Simulation summary

PET-MAD-S 1.6 (machine-learned potential) run on cesium yttrium thallium sulfide (CsY2TlS4) (P-6m2) finished: elastic constant C44 = 23.32 GPa, VRH Poisson's ratio = 0.251, vL (polycrystal) = 4.095 km/s, transverse sound velocity vt of the polycrystalline aggregate = 2.362 km/s, Debye characteristic temperature from elastic data = 258.1 K
HISS run on C12H4N2Se2 (P-1) finished: calculated band-gap energy = 1.16 eV
DFT (LDA) run on tin(II) bromide (SnBr2) (P-3m1) finished: polycrystalline shear modulus in the Voigt-Reuss-Hill approximation = 8.42 GPa, Hill Young's modulus EH = 21.97 GPa, elastic constant C11 = 35.90 GPa, elastic constant C12 = 13.07 GPa, elastic constant C13 = 13.09 GPa
vdW-DF3-opt1 run on Pd3In (Pm-3m), -0.8% uniaxial strain along [111] finished: calculated band-gap energy = 0.00 eV
DFT-PBEsol run on SrMgO4 (C2) finished: harmonic mean of the directional hole effective masses = 1.775 m0, polycrystalline shear modulus in the Voigt-Reuss-Hill approximation = 38.95 GPa, Hill Young's modulus EH = 103.7 GPa, VRH Poisson's ratio = 0.331, vL (polycrystal) = 6.194 km/s
DFT-r2SCAN run on AgCuHgGeS4 (I-4), -2% uniaxial strain along [100] finished: strain energy = 1.062 meV per atom, longitudinal stress in uniaxial tension (+) or compression (−) = -0.773 GPa
WC run on Mg2Ti4CN (P-3m1) finished: near-Fermi-level density of states (DOS, window half-width ≈ 0.2 eV) = 0.718 states/eV per atom
PET-OMAD-S (machine-learned potential) run on In2Al3N4P (I-4m2) finished: softest optical mode frequency at q = 0 (negative if unstable) = 50.46 cm-1
DFT-r2SCAN run on In4N2PAs (Aem2) finished: E − E(Pmm2 ordering) = -75.25 meV per atom
EAM (force field) run on Co-Pt-Cu compound CoPtCu6 (P-6m2), on the lattice of CoPtNi6 finished: polycrystalline shear modulus in the Voigt-Reuss-Hill approximation = 72.28 GPa, Hill Young's modulus EH = 193.0 GPa, elastic constant C11 = 310.1 GPa, elastic constant C12 = 171.5 GPa, elastic constant C13 = 117.2 GPa, elastic constant C33 = 325.1 GPa
DFT-HSE06 run on Al5SiTe4 (I4/m) finished: calculated band-gap energy = 0.00 eV
DFT-HSE06 run on YGaI2Cl2 (P-1), +2% biaxial strain in the (001) plane, other dimensions held finished: calculated minimum direct band gap = 2.665 eV, harmonic mean of the directional hole effective masses = 0.780 m0
DFT-PBEsol run on ordered In0.4Ga0.2Al0.4P (I-4m2) finished: calculated band-gap energy = 1.40 eV
DFT-r2SCAN run on V-W-Cr compound VWCr4 (Pmma) (remark: doubtful: it includes the strain energy of another functional's geometry) finished: heat of formation = 0.25 eV per atom
SevenNet-l3i5 (machine-learned potential) run on BiS2 (C2/c) finished: V/N = 25.6 Å3/atom
rev-vdW-DF2 run on C2N2Te3 (Pnma) finished: calculated band-gap energy = 1.47 eV
DFT-HSE06 run on LiY2RuO6 (C2/m) finished: magnetic moment = 0.30 Bohr magnetons per atom
MACE-MPA-0 (machine-learned potential) run on ordered Cs1.5K1.5As (R-3m) finished: V/N = 53.2 Å3/atom
DFT-PBEsol run on Ba3Ni2O6 (I4/mmm), -2.4% biaxial strain in the (100) plane finished: magnetic moment = 0.11 Bohr magnetons per atom
ωB97X run on alpha-quartz GeO2 (P3121), +1.5% uniaxial strain along [1-100], other dimensions held finished: calculated band-gap energy = 10.50 eV; vs experiment: unstrained GeO2 (hexagonal, quartz type, P3121): band gap = 6.6 eV
PET-MAD-S 1.6 (machine-learned potential) run on Ca2Mg5Si3 (P4mm) finished: V/N = 22.7 Å3/atom
optB88-vdW run on CaRuCuSi2 (I-4m2), -1.5% biaxial strain in the (001) plane, other dimensions held finished: near-Fermi-level density of states (DOS, window half-width ≈ 0.2 eV) = 0.542 states/eV per atom
DFT-PBEsol run on iron gallium silicide (FeGaSi) (C2/m) finished: d_avg (Ga site to first-shell neighbours) = 2.538 Å
DFT-r2SCAN run on W-Cu-Ni compound WCu3Ni4 (I4/mmm) (remark: doubtful: it includes the strain energy of another functional's geometry) finished: heat of formation = 0.07 eV per atom
PET-OMAD-S (machine-learned potential) run on rock-salt GaP (Fm-3m) finished: heat of formation = -0.06 eV per atom; vs experiment: GaP (F-43m): formation enthalpy = -103.2 kJ/mol, or -0.5348 eV/atom (298 K, tin solution calorimetry)
MVS run on Sc4AsTe4 (I4/m) finished: near-Fermi-level density of states (DOS, window half-width ≈ 0.2 eV) = 0.413 states/eV per atom
WC run on Cs3MoO3H3 (R3), +2% uniaxial strain along [1-100], other dimensions held (remark: doubtful) finished: harmonic mean of the directional hole effective masses = 8.717 m0
r²SCAN+rVV10 run on ordered GeS0.25Se0.75 (Pm), -2% uniaxial strain along [010] finished: calculated band-gap energy = 1.01 eV; vs experiment: GeS0.25Se0.75 (alloy, Pnma): band gap = 1.27 eV (nanostructure, diffuse reflectance)
DFT-HSE06 run on cadmium manganese telluride (Cd3MnTe4) (R3m) finished: heat of formation = -0.62 eV per atom
DFT-PBEsol run on potassium zinc selenide (K2ZnSe2) (Ibam) finished: polycrystalline shear modulus in the Voigt-Reuss-Hill approximation = 10.84 GPa, Hill Young's modulus EH = 28.22 GPa, VRH Poisson's ratio = 0.301, vL (polycrystal) = 3.308 km/s, transverse sound velocity vt of the polycrystalline aggregate = 1.763 km/s
DFT-PBEsol run on CaBiSe2Br (C2/m), -1.5% biaxial strain in the (001) plane finished: harmonic mean of the directional hole effective masses = 1.742 m0, strain energy = 2.894 meV per atom, mean biaxial stress (tension positive) = -1.026 GPa
SCAN run on A15 trichromium silicide, +3% biaxial strain in the (001) plane, other dimensions held finished: near-Fermi-level density of states (DOS, window half-width ≈ 0.2 eV) = 0.687 states/eV per atom, strain energy = 37.44 meV per atom, mean biaxial stress (tension positive) = 17.12 GPa